* V7Ge (space group Pm-3): hybrid DFT (HSE06) (remark: without LO-TO splitting) ω$_{max}$(Γ) 338 1/cm
* CrPtAl (space group P6$_{3}$/mmc): MACE-MPA-0 (machine-learned potential) (remark: not the ground state; without LO-TO splitting) ω$_{max}$(Γ) 334 1/cm
* Sr$_{3}$Mg$_{4}$Y (space group P4/mmm): DFT (r2SCAN) (remark: without LO-TO splitting) ω$_{max}$(Γ) 198 1/cm
* Ca2AgCuS2F2 (space group P-4m2): PET-MAD-S 1.6 (machine-learned potential) (remark: without LO-TO splitting) ω$_{max}$(Γ) 344 1/cm
* Hf2GaAl3 (space group R-3m): hybrid DFT (HSE06) (remark: without LO-TO splitting) ω$_{max}$(Γ) 475 1/cm
* RbNbP$_{2}$O$_{8}$ (space group C2/m): PET-OMAD-S (machine-learned potential) (remark: without LO-TO splitting) ω$_{max}$(Γ) 1243 1/cm
* CuAuAgSn$_{2}$ (space group P3m1): hybrid DFT (HSE06) (remark: without LO-TO splitting) ω$_{max}$(Γ) 180 1/cm
* WCu4 (space group I4/m): DFT-PBEsol (remark: without LO-TO splitting) ω$_{max}$(Γ) 250 1/cm
* RbMgLiTe$_{2}$ (space group I$\bar{4}$m2): DFT-PBEsol (remark: without LO-TO splitting) ω$_{max}$(Γ) 320 1/cm
* Y$_{2}$CoPt (space group P4/mmm): DFT-PBEsol (remark: without LO-TO splitting) ω$_{max}$(Γ) 218 1/cm
* C$_{10}$H$_{8}$Br$_{2}$Fe (space group P2$_{1}$), at 2 GPa: PET-OMat-S+D3(BJ) (machine-learned potential) (remark: without LO-TO splitting) ω$_{max}$(Γ) 3214 1/cm [measured: C10H8Br2Fe (P21) at ambient pressure: highest zone-centre phonon 3110 cm⁻¹ (powder, 295 K, FTIR in KBr pellet)]
* InCoF6 (space group R-3): PET-OMat-S (machine-learned potential) (remark: without LO-TO splitting) ω$_{max}$(Γ) 476 1/cm